Computed values

## Tl2Zn (I4/mcm, tetragonal)
HSE12s+SOC results
average DOS within approximately ±0.2 eV of the Fermi level: 0.357 states/eV per atom

## CuAg4 (Immm, orthorhombic)
DFT-HSE06 results
calculated bandgap energy: 0.0 eV

## Hf2Ti2CN (Pm)
DFT-PBEsol results
formation enthalpy: -1.0 eV per atom

## Al2CuMo (P4/mmm, tetragonal)
MS2 results
net magnetic moment μ: 0.1 Bohr magnetons per atom

## HfBaAs2 (R-3m, rhombohedral)
PET-OMat-S (machine-learned potential) results
incompressibility: 65 GPa

## Al4AgMg (C2/m, monoclinic), (001) in-plane biaxial strain of +1.6%
DFT-r2SCAN results
remark: doubtful
strain-induced change in total energy: 2.654 meV atom⁻¹

## LaTeF (C2/m, monoclinic)
DFT-PBEsol results
volume: 28 Å^3/atom

## Cd2NaRbP2 (P4mm, tetragonal), in the unit cell of RbNaMg2P2
DFT-r2SCAN results
remark: without LO-TO splitting
highest Γ-point phonon frequency: 264 cm-1

## Cd3BeS2Se2 (R3m, rhombohedral), in the unit cell of BeZn3S2Se2
DFT-r2SCAN results
lowest ω_opt(Γ) (< 0 if imaginary): -42.79 cm-1
one-third of the trace of the high-frequency dielectric tensor: 5.923
mean long-wavelength refractive index: 2.434

## In3BN3P (P3m1), +1% biaxial strain in the (11-20) plane
MACE-MPA-0 (machine-learned potential) results
volume: 16 Å^3/atom

## LaK2CsI6 (R3, rhombohedral)
DFT (LDA) results
volume: 47 Å^3/atom

## Sn2Ag2Ba (I4/mmm, tetragonal)
DFT-PBEsol results
volume: 26 Å^3/atom
lab value: volume 26.26 Å³/atom (diffraction)

## YBaSe2F (P4/mmm, tetragonal)
DFT-PBEsol results
C13: 16.87 GPa
C33: 159.0 GPa
C44: 19.20 GPa
Poisson's ratio νH in the Hill approximation: 0.269
longitudinal sound speed in the polycrystalline material: 4.528 km/s
shear sound speed (polycrystalline): 2.546 km/s

## SnInSb (P3m1, trigonal), -1.5% [0001] uniaxial strain
WC results
remark: doubtful
mean carrier speed at the Fermi energy: 8.141 10⁵ m/s

## SnPbZnMgSe4 (P2/m, monoclinic)
SevenNet-l3i5 (machine-learned potential) results
lowest ω_opt(Γ) (< 0 if imaginary): -47.50 cm-1

## Ag2AlAsS4 (P1), +0.8% biaxial strain in the (001) plane
PET-MAD-S 1.6 (machine-learned potential) results
remark: without LO-TO splitting
highest Γ-point phonon frequency: 493 cm-1

## BaNa2SiSe4 (I-42m, tetragonal)
DFT-r2SCAN results
lowest ω_opt(Γ) (< 0 if imaginary): 62.61 cm-1
one-third of the trace of the high-frequency dielectric tensor: 4.491
mean long-wavelength refractive index: 2.119
linear birefringence (e-ray index minus o-ray index): 0.053

## PbSc2 (P63/mmc, hexagonal)
DFT-r2SCAN results
remark: without LO-TO splitting
highest Γ-point phonon frequency: 219 cm-1

## orthorhombic InS
DFT-PBEsol results
Debye temperature from elastic constants: 226.1 K

## LiH (R3m, rhombohedral)
DFT-r2SCAN results
volume: 8 Å^3/atom
lab value: LiH (Fm-3m): volume 8.16 Å³/atom (diffraction)

## PdHfSi (P-6m2, hexagonal)
PET-OMAD-S (machine-learned potential) results
volume: 16 Å^3/atom
lab value: PdHfSi (Pnma): volume 16.05 Å³/atom (diffraction)

## SnO2 (Pnma, orthorhombic)
DFT-HSE06 results
calculated minimum direct band gap: 3.016 eV
lab value: SnO2 (P42/mnm): band gap 3.6 eV (n-type)

## NiC2N2SeS (Cm, monoclinic)
r²SCAN+rVV10 results
lattice constant a: 10.51 angstrom
b: 3.689 angstrom
lattice parameter c: 6.102 angstrom
calculated density: 3.195 g cm⁻³
average nearest-neighbor distance: 1.433 angstrom
β angle of the conventional unit cell: 103.1 degrees

## RhTi3 (Pm-3m)
DFT-PBEsol results
remark: doubtful: the cell is unstable against strain in DFT
C11: 118.1 GPa
C12: 176.9 GPa
C44: -22.69 GPa